Computed values

Formula; Symmetry; Case; Method; Result; lab value
ordered Cs0.5Rb0.5CrF3; P4/m, #83; -; DFT (r2SCAN); "largest atomic magnetic moment 3.07 Bohr magnetons; saturation magnetic polarisation J_s 0.00 T; min(E_non-FM) − E_FM -9 meV per magnetic atom"; -
Cm3O2Cl5; P21/m, #11; -; r2SCAN+rVV10; "largest atomic magnetic moment 6.39 Bohr magnetons; saturation magnetic polarisation J_s 0.00 T; min(E_non-FM) − E_FM -14 meV per magnetic atom"; -
CsSmO2; P63/mmc, #194; -; DFT (r2SCAN); E_f -2.82 eV atom⁻¹; -
K2Be(SO4)2; P-4, #81; -; hybrid DFT (HSE06); "computed smallest direct gap 7.05 eV; D_calc 2.36 g/cm³; formation energy with respect to competing phases 32 meV/atom"; -
KLiS2O7; C2, #5; -; hybrid DFT (HSE06); computed bandgap energy 7.51 eV; -
Lu3TlN; Pm-3m, #221; -; DFT (r2SCAN); "D_calc 12.24 g/cm³; formation energy with respect to competing phases -45 meV/atom; cohesive energy (E_coh) 5.04 eV atom⁻¹; electronic DOS g(E_F) 0.359 per eV per atom"; -
Co2ScTaN4; P-3m1, #164; -; r2SCAN+rVV10; "largest atomic magnetic moment 2.01 Bohr magnetons; saturation magnetic polarisation J_s 0.00 T; magnitude of the spin polarisation P at the Fermi energy 0.0 %; min(E_non-FM) − E_FM -82 meV per magnetic atom"; -
CeCoAl; Pnma, #62; -; DFT (r2SCAN); E_f -0.43 eV atom⁻¹; -
Na2BeSi5O12; C2; -; DFT (r2SCAN); "D_calc 3.28 g/cm³; formation energy with respect to competing phases 101 meV/atom; cohesive energy (E_coh) 5.97 eV atom⁻¹"; -
Sn2OF5; C2/m, #12; -; DFT (r2SCAN); "D_calc 5.05 g/cm³; formation energy with respect to competing phases -17 meV/atom; cohesive energy (E_coh) 4.21 eV atom⁻¹"; -
TaZnGa; P4122, #91; -; DFT (r2SCAN); total magnetic moment per atom 0.00 Bohr magnetons per atom; -
Sr2CdP2; Cmc21, #36; -; hybrid DFT (HSE06); computed bandgap energy 1.62 eV; -
K2MnSe2; Ibam, #72; -; r2SCAN+rVV10; E_f -1.29 eV atom⁻¹; -
KUO3; Pm-3m, #221; -; DFT (r2SCAN); "D_calc 6.77 g/cm³; cohesive energy (E_coh) 6.17 eV atom⁻¹"; -
KSi2O3F3; F-43m, #216; -; DFT (r2SCAN); E_f -2.98 eV atom⁻¹; -
Rb2Au2P2Se6; C2/m; -; r2SCAN+rVV10; V/N 27.7 Å3/atom; -
Mn5Si3; P63/mcm, #193; -; DFT (PBE); total magnetic moment per atom 0.00 Bohr magnetons per atom; -
Ba2CaPoO6; P1, #1; -; r2SCANh; E_f -2.35 eV atom⁻¹; -
CoF3; P21/c; transition: Néel; r2SCAN+U fit to orders, mean field; mean-field T_N from exchange constants fitted to magnetic orderings 570 K; -
Nb3PdH3; P4/mmm, #123; -; DFT (r2SCAN); "D_calc 8.64 g/cm³; cohesive energy (E_coh) 4.60 eV atom⁻¹; electronic DOS g(E_F) 0.36 per eV per atom"; -
rock-salt BaO; Fm-3m; -; AFQMC on cohesion (with the RPA's size correction); "cohesive energy from auxiliary-field quantum Monte Carlo 5.12 eV atom⁻¹; relative correlation contribution to the cohesive energy 40 %"; cohesive energy 233.3 kcal/mol (experimental atomization energy per formula unit)
Mg6Ti8Nb4N17; I41/a, #88; -; DFT (r2SCAN); total magnetic moment per atom 0.00 Bohr magnetons per atom; -
Be2BPN4; I-4, #82; -; a learned potential, on a structure that the potential relaxed and DFT didn't; "volume after relaxation with a machine-learning interatomic potential instead of DFT 7.16 Å3/atom; ΔE_f with both energy and relaxation from an ML potential instead of DFT -1.184 eV atom⁻¹; MLP-predicted formation energy with respect to competing phases for a structure relaxed by the MLP only, without DFT 13 meV/atom"; -
trimanganese silicide; P63/mmc, #194; -; DFT (r2SCAN); V/N 12.6 Å3/atom; Mn3Si (Fm-3m): volume 11.71 Å³/atom (diffraction)
Ti4TaP5; R-3m, #166; -; DFT (r2SCAN); "G 86 GPa; elastic modulus (E) 217 GPa"; -
Li8Zn5Pb3; P-43m; -; DFT (r2SCAN); E_f -0.28 eV atom⁻¹; -
Cs2Pt3Se4; Fmmm, #69; -; hybrid DFT (HSE06); computed bandgap energy 2.16 eV; -
BeSiO3; Aem2, #39; -; DFT (r2SCAN); thermal pressure coefficient at 300 K (r2SCAN) 0.86 MPa/K; -
(H2O2)(Cl2)2; P21/c; -; r2SCAN+D4; V/N 19.2 Å3/atom; -
SrCoF4; C2/c, #15; -; PBE+U; total magnetic moment per atom 0.00 Bohr magnetons per atom; -
LaOsAs2; Pmma; -; DFT (r2SCAN); E_f -0.80 eV atom⁻¹; -
Ag2FeO3; C2, #5; -; DFT (r2SCAN); "D_calc 6.93 g/cm³; formation energy with respect to competing phases 42 meV/atom; cohesive energy (E_coh) 3.91 eV atom⁻¹"; -